Calculated properties

compound; space group; case; experiment; theory; average volume per atom [Å^3/atom]
Ta26Cu; Im-3m; no spin; -; r2SCAN meta-GGA; 17.9
Mo₄Ti₃Li₃Si₄N₁₆; P-3m1, no. 164; -; -; r2SCAN meta-GGA; 10.0
anti-CdI2-type Ta₂C; -; -; volume = 13.77 Å³/atom (293 K, diffraction); r2SCAN meta-GGA; 13.8
RaSiN₂; I-42d, no. 122; -; -; r²SCAN+D4; 15.0
CuTaO3; C2/m; -; -; r2SCAN meta-GGA; 14.5
graphane (CH); P-3m1, no. 164; -; -; r²SCAN+D4; 6.4
Al₂Os₂Tm₃Ho₅; F-43m, no. 216; -; -; r2SCAN meta-GGA; 24.6
C49-TiSi₂; -; -; TiSi2 (Fddd): volume = 14.14 Å³/atom (diffraction); r2SCAN meta-GGA; 14.2